When Cd2Hg3STe4 (space group Cm) (-2.4% uniaxial strain along [010], other dimensions held) is calculated with Stillinger-Weber (force field), the strain energy per atom is 4.269 meV per atom and the axial stress under uniaxial loading (tensile positive) is -1.790 GPa.

Experimentally, SnZr3 (Pm-3n) has a volume of 22.31 Å³/atom (diffraction). When SnZr3 (space group I4/mmm, no. 139) is calculated with MS-B86bl, the volume is 22.4 A^3/atom.

When CdAgPO4 (space group I-4) is calculated with RPA@r2SCAN, the formation energy from the elements is -1.66 eV atom⁻¹.

As measured, GaN (wurtzite, P63mc) at ambient pressure has a band gap of 3.5 eV. When GaN (space group R3m, no. 160) (at 2.5 GPa) is calculated with HSE06, the calculated bandgap energy is 3.18 eV.

When RuCoPbO6 (space group P312, no. 149) is calculated with HSE06 (remark: doubtful), the volume is 10.9 A^3/atom.

When AgCd2GaTe4 (space group I-42m, no. 121) is calculated with PET-OMat-S (machine-learned potential), the wavenumber of the lowest-lying optical phonon at the Brillouin zone centre (negative if imaginary) is 31.76 1/cm, the average lattice thermal conductivity at room temperature is 2.239 W/m-K, the phonon thermal conductivity κ_ph in the plane normal to c at room temperature is 2.239 W/m-K, the lattice thermal conductivity κ_L along c at room temperature is 2.238 W/m-K and the lattice thermal conductivity (κ_xx + κ_yy + κ_zz)/3 at room temperature with one isotope per element is 2.255 W/m-K.

We ran EAM (force field) on AlW4 (space group I4/m, no. 87) (remark: without LO-TO splitting) and found that its highest-frequency Γ mode without LO–TO splitting is 308 1/cm.

In experiments on KBO2 (R-3c), the formation enthalpy is -994.96 kJ/mol (298 K). We ran SCAN+rVV10 on KBO2 (space group I-42d, no. 122) and found that its formation energy from the elements is -2.37 eV atom⁻¹.

When Pb0.8Sn0.2Te (alloy, Fm-3m) is measured, the band gap is 0.21 eV (300 K, p-type, near-surface region, from extrapolation of capacitance curve, electrolyte capacitance-voltage). When Pb4SnTe5 (space group R-3m, no. 166) (under biaxial strain of -3% in the (0001) plane) is calculated with HSEsol, the calculated bandgap energy is 0.31 eV.

We ran PBEsol on MgZn2Al3 (space group Cmmm, no. 65) and found that its average DOS within approximately ±0.2 eV of the Fermi level is 0.361 states/eV per atom, its polycrystalline shear modulus in the Voigt-Reuss-Hill approximation is 32.82 GPa, its polycrystalline Young's modulus (Hill) is 85.62 GPa, its Hill-averaged Poisson ratio is 0.305, its polycrystalline longitudinal elastic wave velocity v_l is 5.409 km/s and its S-wave velocity of the polycrystalline material is 2.867 km/s.

When AlBNSb (space group Pmm2) is calculated with PET-MAD-S 1.6 (machine-learned potential), the formation energy from the elements is 0.01 eV atom⁻¹.

We ran PBEsol on CuHg2AlS4 (space group I-4, no. 82) and found that its elastic stiffness constant C33 is 88.72 GPa, its elastic stiffness constant C44 is 33.46 GPa, its Hill-averaged Poisson ratio is 0.353, its polycrystalline longitudinal elastic wave velocity v_l is 4.176 km/s, its S-wave velocity of the polycrystalline material is 1.991 km/s and its Debye temperature from elastic constants is 240.3 K.

We ran r2SCAN on TiNiCuAl (space group P6_3mc, no. 186) and found that its crystallographic density D_x is 6.087 g cm⁻³, its average nearest-neighbour interatomic distance is 2.447 Å, its a is 4.058 Å, its cell length c is 7.542 Å and its average distance from the Ti site to its 14 nearest neighbors is 2.787 Å.

We ran SOGGA on Sr3Ga3Ge2SbO14 (space group P321, no. 150) and found that its average ε_∞ is 3.487, its long-wavelength refractive index n_∞ averaged over polarisation directions is 1.867 and its birefringence (n_e − n_o) is 0.023.

When Al2In3Ga3N8 (space group P3m1, no. 156) is calculated with DSH, the calculated min. direct gap is 1.672 eV.

When Ti4InN2S (space group P-6m2) is calculated with PBEsol, the formation energy from the elements is -1.50 eV atom⁻¹.

When NbPt (space group P4/mmm) is calculated with HISS, the average DOS within approximately ±0.2 eV of the Fermi level is 0.352 states/eV per atom, the mean magnitude of the group velocity on the Fermi surface is 8.905 10⁵ m/s, the polycrystalline shear modulus in the Voigt-Reuss-Hill approximation is 146.0 GPa, the polycrystalline Young's modulus (Hill) is 370.4 GPa, the elastic stiffness constant C11 is 543.0 GPa and the elastic stiffness constant C12 is 90.62 GPa.

When Sn3SeTeS (space group C2) is calculated with HISS (remark: doubtful: the cells may differ in a second way, such as a distortion that only some of them made, so their differences needn't come from the stated change), the volume is 28.6 A^3/atom.

We ran r2SCAN+rVV10 on PtPdCo2Ni2 (space group Imm2) and found that its average DOS within approximately ±0.4 eV of the Fermi level is 1.024 states/eV per atom, its spin polarization around the Fermi energy is -74.91 % and its largest on-site spin moment is 2.097 Bohr magnetons.

When AgCuCdSiSe4 (space group I-4, no. 82) is calculated with HSE06, the calculated min. direct gap is 1.404 eV.

When Mg0.25Zn0.75O (alloy, P63mc) is measured, the band gap is 3.83 eV (film, optical absorption). We ran vdW-DF-cx on ordered Mg0.25Zn0.75O (space group Cmmm, no. 65) ([100] axis strained uniaxially by -1.6%) and found that its calculated bandgap energy is 1.44 eV.

We ran PET-OMat-S (machine-learned potential) on FePt2Ni (space group P4/mmm) (+1% biaxial strain in the (001) plane) and found that its volume is 13.8 A^3/atom.

When ordered WSe1.5Te0.5 (space group P-6m2, no. 187) is calculated with SCAN+rVV10, the formation energy from the elements is -0.37 eV atom⁻¹.

We ran PBEsol on In2GaSb3 (space group I-4m2, no. 119) and found that its polycrystalline shear modulus in the Voigt-Reuss-Hill approximation is 22.89 GPa, its polycrystalline Young's modulus (Hill) is 58.74 GPa, its elastic stiffness constant C11 is 79.04 GPa, its elastic stiffness constant C12 is 21.21 GPa, its elastic stiffness constant C13 is 34.76 GPa and its elastic stiffness constant C33 is 66.83 GPa.

When cubic Ca2Sn (space group Fm-3m, no. 225) ([001] axis strained uniaxially by +1%) is calculated with PET-OMat-S+D3(BJ) (machine-learned potential), the volume is 34.9 A^3/atom.

We ran AM05 on ScTiFe4 (space group F-43m, no. 216) (remark: doubtful: it includes the strain energy of another functional's geometry) and found that its formation energy from the elements is -0.25 eV atom⁻¹.

When CaLa2SiO6 (space group R-3, no. 148) is calculated with SCAN0, the calculated bandgap energy is 7.17 eV.

We ran HISS+SOC on Ba2InAsO6 (space group Fm-3m, no. 225) and found that its calculated bandgap energy is 3.02 eV.

When PbCd4Te4Se (space group Imm2, no. 44) is calculated with PBEsol, the volume is 35.1 A^3/atom.

When RbAgTe (space group P-6m2, no. 187) is calculated with r2SCAN, the m_h* (harmonic average over directions) is 0.261 mₑ.

Experiment gives TaS2 (P63/mmc) a = 3.31, c = 12.07 Å (2H) and a density of 6.86 g/cm³ (hexagonal). We ran r2SCAN+D3(BJ) on 2H-TaS2 and found that its a is 3.320 Å, its cell length c is 12.11 Å, its crystallographic density D_x is 7.044 g cm⁻³, its average nearest-neighbour interatomic distance is 2.466 Å, its d_min(S–first shell) is 2.466 Å and its longest S–neighbour distance in the first coordination sphere is 2.466 Å.

We ran PBEsol on Cs2MgBr4 (space group I4/mmm, no. 139) and found that its polycrystalline shear modulus in the Voigt-Reuss-Hill approximation is 7.55 GPa, its polycrystalline Young's modulus (Hill) is 19.78 GPa, its elastic stiffness constant C11 is 33.76 GPa, its elastic stiffness constant C12 is 8.48 GPa, its elastic stiffness constant C13 is 9.64 GPa and its elastic stiffness constant C33 is 32.83 GPa.